Computed values

Q: What does vdW-DF-cx give for CuSe (Fm-3m)?
A: The mean atomic volume is 17.1 Å³ per atom.
When CuSe (P63/mmc) is measured, the volume is 19.31 Å³/atom (diffraction).

Q: What does MACE-MPA-0 (machine-learned potential) give for Zn$_{2}$CdOTe$_{2}$ (Cm, no. 8)?
A: The formation energy per atom is -0.65 eV atom⁻¹.

Q: What does HSEsol give for ZrFe$_{2}$SrO$_{6}$ (R32, no. 155)?
A: The total magnetic moment per atom is 0.00 μ_B/atom.

Task: estimate the GGA-PBE result for K$_{8}$SeS$_{3}$ (Pm$\bar{3}$m, no. 221).
Answer: Poisson's ratio (Hill) 0.276, longitudinal wave velocity of the polycrystalline aggregate 3.990 km s⁻¹, transverse acoustic velocity v$_{T}$ in polycrystalline form 2.219 km s⁻¹ and Debye temperature (elastic) 223.5 K

Q: What does vdW-DF give for MoWS$_{2}$Se$_{2}$ (P$\bar{6}$m2, no. 187) (remark: without LO-TO splitting)?
A: The highest phonon wavenumber at q = 0 (without LO–TO splitting) is 424 cm^-1.

Q: What does PBE+D3(BJ) give for NbW$_{3}$S$_{4}$Se$_{4}$ (P$\bar{6}$m2, no. 187)?
A: The mean atomic volume is 18.9 Å³ per atom.

Task: estimate the revPBE result for SnHf$_{3}$O$_{8}$ (P2/m, no. 10) (remark: doubtful: it includes the strain energy of another functional's geometry).
Answer: formation energy per atom -2.88 eV atom⁻¹

Task: estimate the GGA-PBEsol result for MoWTe$_{4}$ (P$\bar{3}$m1, no. 164) (+1.6% biaxial strain in the (0001) plane, other dimensions held).
Answer: direction-averaged hole mass m$_{h}$ (harmonic mean) 1.234 m₀

Task: estimate the GGA-PBE result for Zn$_{2}$CdMg$_{2}$O$_{5}$ (R3m, no. 160) (-1% uniaxial strain along [11-20]).
Answer: direction-averaged hole mass m$_{h}$ (harmonic mean) 0.946 m₀, E$_{strain}$ 0.401 meV/atom and stress along the uniaxial loading direction (positive for tension) -1.063 GPa

Task: estimate the CHGNet 0.3.0 (machine-learned potential) result for CoSnPF (P4/mmm, no. 123) (remark: without LO-TO splitting).
Answer: highest phonon wavenumber at q = 0 (without LO–TO splitting) 251 cm^-1

Task: estimate the MACE-MPA-0 (machine-learned potential) result for Co$_{8}$GeSi$_{7}$ (R3, no. 146).
Answer: elastic modulus C$_{44}$ 122.6 GPa, Poisson's ratio (Hill) 0.281, longitudinal wave velocity of the polycrystalline aggregate 7.655 km s⁻¹, transverse acoustic velocity v$_{T}$ in polycrystalline form 4.221 km s⁻¹ and Debye temperature (elastic) 631.1 K

Task: estimate the DFT-LDA result for WMn (Cmmm) (+2.25% shear strain between [100] and [001]).
Answer: DOS at the Fermi level 0.909 states/eV per atom, average v$_{F}$ 4.406 10⁵ m/s, degree of spin polarisation around E$_{F}$ 38.49 %, maximum local spin moment 1.284 μ_B, E$_{strain}$ 3.042 meV/atom and shear stress τ 3.245 GPa

Task: estimate the PET-MAD-S 1.6 (machine-learned potential) result for InAlAg$_{2}$Te$_{4}$ (I$\bar{4}$, no. 82).
Answer: formation energy per atom -0.41 eV atom⁻¹

Q: What does rigid-ion Morse (force field) give for SnSiO$_{4}$ (Pc, no. 7) (+2% biaxial strain in the (001) plane, other dimensions held) (remark: doubtful: it relaxed to a cell whose proportions differ from the given one's by over 8%)?
A: The E$_{strain}$ is 11.26 meV/atom and the average in-plane normal stress (+ tensile, − compressive) is 5.236 GPa.

Task: estimate the GGA-PBEsol result for CoNbSi$_{2}$ (P4/mmm, no. 123).
Answer: calculated band gap E$_{g}$ 0.00 eV

Task: estimate the GGA-PBEsol result for Cd2SO4 (P2/c).
Answer: direction-averaged hole mass m$_{h}$ (harmonic mean) 0.585 m₀